DFT results

* Ba₂SrTiMoO₈ in R3m, no. 160: PBE (remark: doubtful) orientationally averaged effective hole mass (harmonic average) 1.549 m_0
* rock-salt PbSe in Fm-3m: PBEsol length of lattice vector a 6.093 angstrom, mass per unit volume 8.402 g/cc, nearest-neighbor distance averaged over all atoms 3.047 angstrom, shortest nearest-neighbor distance 3.047 angstrom; vs experimental value: a = 6.105 Å (120 K, diffraction), density = 8.15 g/cm³ (cubic)